Simulation summary

| compound | space group | system | functional | remark | result | measured |
|---|---|---|---|---|---|---|
| SrAl₂TiO₆ | R32, No. 155 | P = 3 GPa | PBE0 | - | calculated band gap E_g 3.84 eV | - |
| Sn6SiO8 | P63mc | -0.8% biaxial strain in the (0001) plane | PBE+D3 | - | calculated band gap E_g 1.53 eV | - |
| ilmenite-type magnesium metatitanate | - | -3% uniaxial deformation along [112̄0] | DFT (PBEsol) | - | E(ε) − E(0) 7.398 meV atom⁻¹; applied uniaxial stress (σ > 0 for tension) -7.299 GPa | - |
| Li2CdSnS4 | Pmn21 | +2.4% biaxial strain in the (001) plane | DFT (PBEsol) | without LO-TO splitting | highest Γ-point phonon frequency 379 1/cm | - |
| In₂AlPSb₂ | Cm, No. 8 | (001)-plane biaxial strain: +0.8% | DFT (PBE) | - | E(ε) − E(0) 0.941 meV atom⁻¹; mean in-plane stress σ_∥ (positive = tensile) 0.620 GPa | - |
| Mo₃AlC₂ MAX phase | - | - | SCAN | - | density of states within about 0.4 eV of the Fermi energy 0.681 states/eV per atom | - |
| AlB2-type hafnium diboride | P6/mmm, No. 191 | - | r2SCAN meta-GGA | - | density of states within about 0.2 eV of the Fermi energy 0.091 states/eV per atom | - |
| ZrSiC₂ | Cm, No. 8 | - | PET-MAD-S 1.6 (machine-learned potential) | without LO-TO splitting | highest Γ-point phonon frequency 995 1/cm | - |
| Sn2GeSi7 | Cm | +2% biaxial strain in the (010) plane | GLLB-SC | - | calculated E_g (direct) 0.671 eV | - |
| rutile nickel difluoride | P4₂/mnm, No. 136 | - | PET-OMat-S (machine-learned potential) | not the ground state; without LO-TO splitting | highest Γ-point phonon frequency 507 1/cm | - |
| Sc₂O₃ (scandium(III) oxide) | R3̄c, No. 167 | - | DFT (PBEsol) | - | relative total energy (Pna21 phase taken as zero) -54.84 meV atom⁻¹ | - |
| coloradoite (mercuric telluride) | - | - | PET-MAD-S 1.6 (machine-learned potential) | - | isotropic shear modulus μ (Hill approximation) 9.03 GPa; polycrystalline Young's modulus (Hill) 25.10 GPa; stiffness matrix element C11 43.35 GPa; stiffness matrix element C12 35.32 GPa; stiffness matrix element C44 15.40 GPa; Poisson's ratio (Voigt–Reuss–Hill average) 0.390 | shear modulus 14.6 GPa (290 K, Hill average from single-crystal stiffnesses), Young's modulus 39.4 GPa (290 K, Hill average from single-crystal stiffnesses), C11 54.8 GPa (zincblende, 290 K), C12 36.76 GPa (single crystal, 290 K, ultrasonic), C44 21.1 GPa (single crystal), Poisson's ratio 0.344 (isotropic average of measured elastic constants) |
| NbSiC₂ | P3m1, No. 156 | - | PET-MAD-S 1.6 (machine-learned potential) | - | volume per atom 12.4 A^3/atom | - |
| ordered Sn₀.₁₂₅Ge₀.₁₂₅Si₀.₇₅ | Amm2, No. 38 | -0.8% uniaxial deformation along [010] | DFT (PBE) | - | E(ε) − E(0) 0.611 meV atom⁻¹; applied uniaxial stress (σ > 0 for tension) -1.087 GPa | - |
| Th₃Ge₂ | P4/mbm, No. 127 | (001)-plane biaxial strain: -1.5% | DFT (PBEsol) | without LO-TO splitting | highest Γ-point phonon frequency 207 1/cm | - |
| Ag₂NiSn | F4̄3m, No. 216 | - | LAK | - | density of states within about 0.2 eV of the Fermi energy 0.378 states/eV per atom; avg. Fermi velocity v_F 8.924 10⁵ m/s | - |